First-principles data

Crystal, Symmetry, System, Theory, Remark, Result, experimental value
CeLaTa2Te2, "P4mm, No. 99", -, SevenNet-l3i5 (machine-learned potential), -, second-order elastic constant C44 1.90 GPa, -
L10 PtZn, P4/mmm, +2% biaxial strain in the (001) plane, DFT-LDA, -, D(E) averaged from about 0.2 eV below to about 0.2 eV above EF 0.191 states/eV per atom; Fermi velocity averaged over the Fermi surface 11.29 10⁵ m/s, -
Sc6GaC2Bi, "P4/mmm, No. 123", +3% axial strain in the [001] direction, GGA-PBE, -, D(E) averaged from about 0.2 eV below to about 0.2 eV above EF 0.526 states/eV per atom, -
Ni2HgSi, P4/mmm, at 4 GPa, PET-OMat-S (machine-learned potential), -, min. optical phonon freq. at Γ (imag. as negative) 67.95 cm-1, -
PdS, Fm-3m, -, GGA-PBE, -, vL (polycrystal) 4.850 km/s; transverse wave speed cT in a polycrystalline solid 2.118 km/s; θD from elastic constants 281.9 K, -
Sr4P3, "I-43d, No. 220", -, GGA-PBE, -, atomic volume 28.7 A^3/atom, -
Sn2SSe, R-3m, -, DFT-LDA, -, second-order elastic constant C44 55.96 GPa; Poisson's ratio νH in the Hill approximation 0.271; vL (polycrystal) 4.306 km/s; transverse wave speed cT in a polycrystalline solid 2.413 km/s; θD from elastic constants 275.7 K, -
Na2MgSe2, "Ibam, No. 72", +1.2% axial strain in the [001] direction, GGA-PBEsol, without LO-TO splitting, top zone-centre optical mode 350 cm-1, -
MoSn2Se6, "C2/m, No. 12", at the lattice parameters of MoSn2S6, r²SCAN+rVV10, -, D(E) averaged from about 0.2 eV below to about 0.2 eV above EF 0.317 states/eV per atom; spin polarisation near the Fermi level 22.13 %; maximum local spin moment 1.173 Bohr magnetons, -
beta-sodium disulfide, "P6_3/mmc, No. 194", "(11-20) biaxial strain, ε∥ = +3%, ε⊥ = 0", GGA-PBE, doubtful, hole conductivity effective mass (directional harmonic mean) 0.988 mₑ, -
ScYAl2O6, "P-3m1, No. 164", "(0001) biaxial strain, ε∥ = -3%, ε⊥ = 0", GGA-PBE, -, calculated energy gap 4.19 eV, -
Cr4ZnSiC2, "P-6m2, No. 187", under biaxial strain of -1.6% in the (0001) plane, GGA-PBEsol, -, calculated energy gap 0.00 eV, -
beta-brass (CuZn), -, -, GGA-PBEsol, -, D(E) averaged from about 0.2 eV below to about 0.2 eV above EF 0.244 states/eV per atom; Fermi velocity averaged over the Fermi surface 13.53 10⁵ m/s; total energy with respect to the CuPt structure type -36.52 meV/atom, -
Ta2O5 (tantala), "Pmmn, No. 59", -1% axial strain in the [001] direction, PBE0@PBE, -, calculated energy gap 4.63 eV, unstrained Ta2O5 (phase not stated): band gap = 4.0 eV
LiCoGe2O6, "C2/c, No. 15", -, r²SCAN, -, maximum local spin moment 3.070 Bohr magnetons, -
NbTiCo4, "F-43m, No. 216", -, AM05, -, magnetic moment per atom 0.00 μ_B/atom, -
ordered Nb0.5Ta0.5MoS4, "Imm2, No. 44", -, optB88-vdW, -, D(E) averaged from about 0.4 eV below to about 0.4 eV above EF 0.352 states/eV per atom, -
SnSeTe, -, isolated sheet, GGA-PBE, -, D(E) averaged from about 0.2 eV below to about 0.2 eV above EF 0.387 states/eV per atom, -
LaTi2AlO6, "Pmn2_1, No. 31", -, GGA-PBEsol, -, E_f -3.01 eV atom⁻¹, -
Hg2Zn2SeTe3, R3m, -, Stillinger-Weber (force field), without LO-TO splitting, top zone-centre optical mode 273 cm-1, -
ordered Hg0.25Mg0.75S0.75Se0.25, "P3m1, No. 156", -, PET-OMat-S (machine-learned potential), -, atomic volume 25.0 A^3/atom, -
ZrNbC2, "P4/mmm, No. 123", -, PET-OMAD-S (machine-learned potential), -, second-order elastic constant C44 123.1 GPa; Poisson's ratio νH in the Hill approximation 0.242; vL (polycrystal) 7.867 km/s; transverse wave speed cT in a polycrystalline solid 4.588 km/s; θD from elastic constants 665.7 K, -
ordered Cd0.5Zn0.5Te, "R3m, No. 160", -, GLLB-SC, -, hole conductivity effective mass (directional harmonic mean) 0.192 mₑ, -
Mn3Fe3Ga2, C2/m, +2.4% biaxial strain in the (010) plane, GGA-PBEsol, -, atomic volume 11.7 A^3/atom, -
ordered Sn0.75Ge0.25O2, "C2/m, No. 12", under biaxial strain of +3% in the (001) plane, GGA-PBEsol, -, unit cell dimension a 9.591 Å; unit cell dimension b 6.466 Å; lattice parameter c 4.538 Å; calculated density 6.571 g cm⁻³; average nearest-neighbor distance 1.985 Å; shortest Ge–neighbor distance in the first coordination shell 1.935 Å, -
CdS, P63mc, -, HSE06@PBE, -, calculated Eg^dir 2.058 eV, "CdS (sphalerite, F-43m): band gap = 2.42 eV (298 K)"
ordered HTa0.5Nb0.5O3, "R3, No. 146", -, PBE0@PBE, -, calculated energy gap 4.93 eV, -
alpha-Ga2O3, R-3c, "+2.4% uniaxial strain along [11-20], other dimensions held", GGA-PBEsol, -, conduction-band effective mass 0.21 mₑ, "Ga2O3 (alpha (corundum, rhombohedral), R-3c): electron mass = 0.297 m_e (film, in the basal plane, infrared ellipsometry)"
ordered NiSi0.25Ge0.75, "Pm, No. 6", under biaxial strain of +1% in the (001) plane, GGA-PBE, -, D(E) averaged from about 0.2 eV below to about 0.2 eV above EF 0.306 states/eV per atom; strain energy 1.889 meV/atom; mean in-plane stress (negative in compression) 2.181 GPa, -
bcc barium, -, -, GGA-PBE, -, bulk modulus B0 9 GPa, bulk modulus = 9.6 GPa (bcc)
ordered Ge0.2Si0.8, "C2, No. 5", -, GFN1-xTB (tight binding), -, atomic volume 22.4 A^3/atom, -
L12 Ni3Fe, -, -, revPBE, -, D(E) averaged from about 0.2 eV below to about 0.2 eV above EF 0.729 states/eV per atom; Fermi velocity averaged over the Fermi surface 3.085 10⁵ m/s; spin polarisation near the Fermi level -58.62 %; maximum local spin moment 2.904 Bohr magnetons, "ordered moment = 2.97 μB (Cu3Au type, for Fe, ordered, neutron diffraction)"